DFT results

When MoFe2Al [I4/mmm] is calculated with r²SCAN, the unit-cell parameter a is 4.206 Å and the c-axis length is 5.857 Å.

When LiCoO2 (LCO) [P4/mmm] is calculated with PBE, the unit-cell parameter a is 2.947 Å and the c-axis length is 3.776 Å.

We ran PBEsol on Al substituting for Ge in hexagonal-diamond Ge [P63/mmc] (under +2.4% of biaxial strain in the (0001) plane, 2.08% Al) and found that its unit-cell parameter a is 4.102 Å, its c-axis length is 6.559 Å, its average distance from the impurity site to the 4 nearest atoms is 2.497 Å and its relative change in mean atomic volume is -0.009 %.

When Zn substituting for In (site 1 of 2) in InSc2N3 [Amm2] (1 in every 4 substituted) is calculated with PBEsol, the unit-cell parameter a is 4.516 Å, the lattice parameter b is 3.707 Å, the c-axis length is 19.23 Å, the average distance from the impurity site to the 5 nearest atoms is 2.153 Å and the relative change in mean atomic volume is -1.912 %.

When Hf2TiS6 [C2/m] is calculated with PBE+D3(BJ), the unit-cell parameter a is 12.92 Å, the lattice parameter b is 3.536 Å, the c-axis length is 8.343 Å, the calculated density is 5.380 g/cm3, the average nearest-neighbour interatomic distance is 2.475 Å and the lattice angle β of the conventional cell is 104.6 deg.

When MnPtSb [F-43m] is calculated with PBEsol, the unit-cell parameter a is 6.140 Å. When it is measured, a = 6.2 Å (single crystal).

We ran LDA on LaB4C2 [P4/mmm] and found that its unit-cell parameter a is 4.143 Å, its c-axis length is 3.714 Å, its calculated density is 5.370 g/cm3, its average nearest-neighbour interatomic distance is 1.753 Å and its mean bond length at the La site for 24-fold coordination is 2.937 Å.

When an ultrathin sheet of BN (boron nitride) is calculated with PBE, the unit-cell parameter a is 2.511 Å, the average nearest-neighbour interatomic distance is 1.450 Å, the geometric thickness (center to center of the outermost atoms) is 0.000 Å and the mean bond length at the N site for 3-fold coordination is 1.450 Å.

When chalcostibite copper antimony disulfide [Pnma] is calculated with r²SCAN, the unit-cell parameter a is 6.083 Å, the lattice parameter b is 3.792 Å, the c-axis length is 14.56 Å, the calculated density is 4.933 g/cm3, the average nearest-neighbour interatomic distance is 2.328 Å and the shortest interatomic distance is 2.283 Å. When CuSbS2 (Pnma) is measured, a = 6.021, b = 3.802, c = 14.501 Å (orthorhombic chalcostibite, powder XRD, on the paper's own axes) and the density is 4.95 g/cm³ (chalcostibite).

When CuPt-type Ga0.5In0.5As is calculated with r²SCAN, the unit-cell parameter a is 4.165 Å and the c-axis length is 20.47 Å.

We ran r2SCAN+D3(BJ) on BaSnF4 (barium tetrafluorostannate) [P4/nmm] and found that its unit-cell parameter a is 4.321 Å. In the lab, it shows a = 4.354 Å (tetragonal ordered fluorite-type, powder, diffraction).

When Se substituting for Br in AuBr (gold(I) bromide) [Fddd] (1-in-16 doping, with +2% equibiaxial strain parallel to (110)) is calculated with PBE, the unit-cell parameter a is 9.254 Å, the lattice parameter b is 10.14 Å, the c-axis length is 10.97 Å, the average distance from the impurity site to the 2 nearest atoms is 2.370 Å and the relative change in mean atomic volume is -0.676 %.